Formula & Space group & System & Theory & Remark & Result & expt. \\
\hline
Cd$_{2}$VAsO$_{7}$ & C2/m, #12 & C2/m ordered phase, 100% dissimilar pairs & SevenNet-0 (machine-learned potential) & - & transverse sound velocity v$_{t}$ of the polycrystalline aggregate 2.260 km s⁻¹; elastic Debye temperature θ$_{D}$ 309.6 K & - \\
InGa$_{2}$Al$_{2}$As$_{5}$ & Cm, #8 & -2% [010] uniaxial strain & DFT (PBEsol) & - & direction-averaged hole mass m$_{h}$ (harmonic mean) 0.094 m_e; elastic strain energy 3.103 meV per atom; applied uniaxial stress (σ > 0 for tension) -2.048 GPa & - \\
Mn$_{3}$GaN & Pm-3m, #221 & +1.5% (001) biaxial strain & DFT-LDA & - & net spin moment 0.6 Bohr magnetons per atom & - \\
Al$_{4}$TiC$_{4}$ & P-3m1, #164 & +3% strain along [1-100], no Poisson relaxation & DFT (PBE) & - & mean NN distance 2.032 angstrom; d$_{min}$(Al–first shell) 1.938 angstrom; longest Al bond length in the first coordination shell 2.216 angstrom & - \\
In5GaS6 & - & sheet & DFT (PBE) & doubtful & CBM depth below vacuum 4.4 eV & - \\
Ni3AuSi6 & R-3m & - & DFT (PBE) & - & calculated band gap on the k-point mesh, which may exceed the true gap (0 if below 0.1 eV) 0.00 eV & - \\
SiGa & I-4m2 & - & WC & - & density of states within about 0.2 eV of the Fermi energy 0.437 states/eV per atom; average Fermi velocity 11.54 10⁵ m/s & - \\
Mo$_{2}$WN$_{3}$ & Cmc2$_{1}$, #36 & - & MACE-MPA-0 (machine-learned potential) & without LO-TO splitting & highest-frequency Γ mode without LO–TO splitting 632 cm-1 & - \\
CdMnCl$_{4}$ & - & nanosheet & DFT (r2SCAN) & - & net spin moment 0.8 Bohr magnetons per atom & - \\
NbRuCN & P3m1 & - & DFT (PBEsol) & - & E$_{f}$ -0.2 eV/atom & - \\
RbLiBi$_{2}$O$_{6}$ & R3, #146 & - & DFT (r2SCAN) & - & calculated E$_{gap}$ 0.2 eV & - \\
Cd4HgS5 & Imm2 & - & PET-MAD-S 1.6+D3(BJ) (machine-learned potential) & - & wavenumber of the lowest-lying optical phonon at the Brillouin zone centre (negative if imaginary) 21.34 cm-1 & - \\
Ga2NP & Cm & +0.5% uniaxial strain along [001] & PET-OMAD-S (machine-learned potential) & - & elastic strain energy 0.196 meV per atom; applied uniaxial stress (σ > 0 for tension) 0.805 GPa & - \\
Fe$_{2}$PtNi & Pmmm, #47 & - & DFT (PBE) & - & E$_{f}$ -0.1 eV/atom & - \\
Ga2Al3P4As & Imm2 & - & HSE03 & - & calculated minimum direct band gap 2.092 eV & - \\
Pt$_{2}$PdNiSi$_{4}$ & Pm, #6 & external pressure of 15 GPa & DFT (PBE) & - & density of states within about 0.2 eV of the Fermi energy 0.268 states/eV per atom & - \\
CoPtAl2 & Imm2 & - & MACE-MPA-0 (machine-learned potential) & without LO-TO splitting & highest-frequency Γ mode without LO–TO splitting 332 cm-1 & - \\
WVN$_{2}$ & P3m1, #156 & - & DFT (PBE) & - & E$_{f}$ -0.5 eV/atom & - \\
Ni$_{3}$Sn$_{4}$ & C2/m, #12 & external pressure of 1.5 GPa & DFT (PBE) & - & a-axis length 12.25 angstrom; b lattice parameter 4.079 angstrom; lattice parameter c 5.250 angstrom; density 8.541 g cm⁻³; mean NN distance 2.600 angstrom; d$_{min}$(Ni–first shell) 2.544 angstrom & Ni3Sn4 (C2/m): a = 12.214, b = 4.06, c = 5.219 Å (diffraction, on the paper's own axes); Ni3Sn4 (C2/m) at ambient pressure: density 8.65 g/cm³ (298 K) \\
InGa$_{2}$Al$_{2}$P$_{5}$ & Imm2, #44 & -1.2% (010) biaxial strain & DFT-LDA & - & direction-averaged hole mass m$_{h}$ (harmonic mean) 0.261 m_e; elastic strain energy 3.362 meV per atom; average of the two in-plane principal stresses (tension taken as positive) -2.118 GPa & - \\
WSi & Cmmm, #65 & with the lattice vectors of TiSi & DFT (PBEsol) & - & density of states within about 0.2 eV of the Fermi energy 0.736 states/eV per atom; average Fermi velocity 6.759 10⁵ m/s & - \\
V$_{2}$SbAsS$_{6}$ & Cm, #8 & with the lattice vectors of V$_{2}$PAsS$_{6}$ & PBE+D3(BJ) & - & mean NN distance 2.376 angstrom; avg. NN distance at the Sb site (3 neighbors) 2.416 angstrom & - \\
SnSiSSe$_{3}$ & P3m1, #156 & - & PBE+D3(BJ) & - & cell volume per atom 22 Å^3/atom & - \\
Mg$_{2}$GeSiN$_{4}$ & Pc, #7 & +3.6% strain along [100], no Poisson relaxation & PET-OMAD-S (machine-learned potential) & - & elastic strain energy 12.77 meV per atom; applied uniaxial stress (σ > 0 for tension) 10.03 GPa & - \\